DFT results

Task: estimate the DFT (PBE) result for TiOCl [Pmmn].
Answer: heat of formation -2.33 eV atom⁻¹
Experiment gives TiOCl (Pmmn) a formation enthalpy of -761.5 kJ/mol (FeOCl type, 298 K).

Task: estimate the DFT (PBE) result for rock-salt cesium fluoride [Fm$\bar{3}$m].
Answer: heat of formation -2.63 eV atom⁻¹
Measurements on it find a formation enthalpy of -131.67 kcal/mol (298 K).

Q: What does DFT (PBEsol) give for monoclinic perovskite bismuth manganite [C2/c]?
A: The volume is 11.9 Å³/atom.

Q: What does PET-OMat, harmonic, on a structure that the potential relaxed and DFT didn't give for rock-salt rubidium iodide (remark: without LO-TO splitting)?
A: The highest-frequency Γ mode without LO–TO splitting is 64 1/cm.
In the lab, RbI (Fm-3m) shows a highest zone-centre phonon of 76 cm⁻¹ (film, far-infrared transmission).

Task: estimate the r2SCAN meta-GGA result for monoclinic CaSi$_{2}$O$_{5}$.
Answer: length of lattice vector a 6.355 angstrom, b 8.393 angstrom, unit-cell parameter c 6.561 angstrom and ∠(a, c) 113.35 °
Experimentally, it has a = 6.342 Å (single crystal, single-crystal X-ray diffraction at room pressure, on the paper's own axes).

Task: estimate the DFT (PBEsol) result for orthorhombic α-copper thiocyanate.
Answer: volume 15.8 Å³/atom
Measurements on it find a volume of 16.53 Å³/atom (diffraction).

Q: What does vdW-DF3-opt2 give for AuBe5-type ZrNi$_{5}$ [F$\bar{4}$3m]?
A: The magnetization M is 0.00 μ_B/atom.

Task: estimate the LAK result for cementite (Fe3C) [Pnma].
Answer: magnetization M 2.01 μ_B/atom
In experiments on it, the saturation moment per atom is 1.2 μB (cementite, 291 K, average per Fe atom at 18 C).

Task: estimate the B3LYP result for Cs3As [P63cm] (on the r2SCAN+rVV10 structure).
Answer: computed band gap 1.03 eV

Task: estimate the MS2 result for BaMnO3 [P63mc].
Answer: volume 13.5 Å³/atom
Experiment gives BaMnO3 (P63/mmc) a volume of 13.54 Å³/atom (diffraction).

Task: estimate the r2SCAN meta-GGA result for Ag2PdO2 [Immm].
Answer: heat of formation -0.32 eV atom⁻¹

Q: What does optB86b-vdW give for cubic Laves phase NdPt$_{2}$?
A: The length of lattice vector a is 7.748 angstrom.
Experimentally, it has a = 7.694 Å (diffraction).